Computed values

1. AuNiSn4 (space group #123): r2SCAN mean atomic volume 22.7 A^3/atom
2. NiTi2 (space group #139): r2SCAN mean atomic volume 14.4 A^3/atom [expt.: NiTi2 (Fd-3m): volume 15.11 Å³/atom (diffraction)]
3. CoRuScTi (space group #99): SevenNet-l3i5 (machine-learned potential) mean atomic volume 14.9 A^3/atom
4. ordered Ta0.5Nb0.5Mo3 (space group #123), periodic 2/2 multilayer: MACE-MPA-0 (machine-learned potential) mean atomic volume 16.3 A^3/atom
5. CuFeNiPt (space group #119): r2SCAN mean atomic volume 12.5 A^3/atom
6. zirconium orthogermanate (space group #141): r2SCAN mean atomic volume 11.8 A^3/atom [expt.: ZrGeO4 (I41/a): volume 10.41 Å³/atom (diffraction)]
7. Ni3W (space group #123): PBEsol mean atomic volume 11.7 A^3/atom
8. NbPt2 (space group Immm): SevenNet-0 (machine-learned potential) mean atomic volume 16.3 A^3/atom [expt.: volume 15.60 Å³/atom (diffraction)]
9. Al2LaO6Y (space group #123), periodic 2/2 multilayer: PBEsol mean atomic volume 10.3 A^3/atom
10. NbAgIrCu (space group Pmmm): PET-MAD-S 1.6 (machine-learned potential) mean atomic volume 15.4 A^3/atom
11. ordered Mg0.5Cd0.5Te (space group #164), periodic 1/1 multilayer: MS2 mean atomic volume 26.7 A^3/atom
12. Al4Co4GaGe (space group #164), periodic 2/2 multilayer: r2SCAN mean atomic volume 13.3 A^3/atom
13. Co2Cu3Pd3 (space group Pmmn), 2 + 2 superlattice: EAM (force field) mean atomic volume 12.9 A^3/atom
14. Mg3Pt (space group #221): PBEsol mean atomic volume 17.5 A^3/atom [expt.: Mg3Pt (P63/mmc): volume 18.87 Å³/atom (diffraction)]
15. CoCu2NbNiTi (space group #164), periodic 2/2 multilayer: BEEF-vdW mean atomic volume 13.3 A^3/atom
16. CoFe4MnNi2Pt4 (space group #99), periodic 2/2 multilayer: MACE-MPA-0 (machine-learned potential) mean atomic volume 13.4 A^3/atom
17. CMoNNb (space group #187), periodic 4/4 multilayer: r2SCAN mean atomic volume 10.8 A^3/atom
18. Br4Cl2KNaNb (space group #12), periodic 2/2 multilayer: r2SCAN mean atomic volume 29.5 A^3/atom
19. IrNb2PtSi2 (space group #26), periodic 1/1 multilayer: HSE06 mean atomic volume 14.8 A^3/atom
20. As4BeGeHgSi (space group #82), periodic 3/3 multilayer: PBEsol mean atomic volume 21.7 A^3/atom
21. Au2Ti (space group #191): EAM (force field) mean atomic volume 18.0 A^3/atom [expt.: Au2Ti (I4/mmm): volume 16.74 Å³/atom (diffraction)]
22. Au2GaMg (space group #194): r2SCAN mean atomic volume 18.1 A^3/atom [expt.: volume 17.91 Å³/atom (297 K, diffraction)]
23. β-cristobalite-type germanium(IV) oxide (space group #122): PET-MAD-S 1.6 (machine-learned potential) mean atomic volume 16.0 A^3/atom [expt.: GeO2 (P42/mnm): volume 9.22 Å³/atom (diffraction)]
24. zinc carbodiimide (space group #166): LDA mean atomic volume 10.2 A^3/atom [expt.: ZnCN2 (I-42d): volume 13.16 Å³/atom (293 K, diffraction)]
25. AgAlCuFeS4 (space group #3), periodic 2/2 multilayer: SevenNet-l3i5 (machine-learned potential) (remark: not the ground state) mean atomic volume 20.2 A^3/atom
26. Sc8FeRuCo2 (space group P422), 1 + 1 superlattice: PET-OMat-S (machine-learned potential) mean atomic volume 19.0 A^3/atom
27. ordered CdSe0.5S0.5 (space group #156), periodic 3/3 multilayer: PBEsol mean atomic volume 26.5 A^3/atom
28. ordered Zr0.5Ti0.5O2 (space group #51), periodic 2/2 multilayer: r2SCAN mean atomic volume 12.9 A^3/atom
29. NiAs-type magnesium telluride (space group #194): PET-OMat-S (machine-learned potential) mean atomic volume 26.7 A^3/atom [expt.: MgTe (P63mc): volume 33.00 Å³/atom (diffraction)]
30. CoGe2PdPt6Si2 (space group #6), periodic 1/1 multilayer: PBEsol mean atomic volume 14.4 A^3/atom
31. BaPdRuSi2 (space group I-4m2): PET-OMAD-S (machine-learned potential) mean atomic volume 20.0 A^3/atom
32. Ca4CdPt4Zn (space group #47), periodic 1/1 multilayer: PBEsol mean atomic volume 21.1 A^3/atom